Calculated properties

Cs$_4$RhCuC$_4$ (P$\bar{3}$m1), (11$\bar{2}$0) in-plane biaxial strain of +3% | vdW-DF | calculated minimum direct band gap: 0.930 eV
KRbGe$_2$O$_3$ (R$\bar{3}$m), same cell size and shape as KRbSn$_2$O$_3$ | PBE | calculated minimum direct band gap: 1.132 eV
Bi$_3$SbTe$_6$, two-dimensional structure, biaxially strained in plane by -1.2% | PBE | calculated minimum direct band gap: 1.177 eV
BaPbO3 (P63/mmc) | PBE | calculated minimum direct band gap: 0.862 eV
ScNbO$_4$ (Cmmm), +1.5% uniaxial strain parallel to [100] | HSE06 | calculated minimum direct band gap: 3.521 eV [experimental value: unstrained ScNbO4 (monoclinic wolframite-type, P2/c): band gap 4.8 eV (powder, UV-vis diffuse reflectance)]
KLaHf2O6 (Pmm2) | LDA | calculated minimum direct band gap: 3.610 eV
orthorhombic CsPbBr$_3$ (Pnma) | PBE0@PBE | calculated minimum direct band gap: 4.588 eV
LaLuO$_3$ (P3m1), (0001) in-plane biaxial strain of -1% | r2SCAN | calculated minimum direct band gap: 4.872 eV [experimental value: unstrained LaLuO3 (perovskite, Pnma): optical gap 5.6 eV]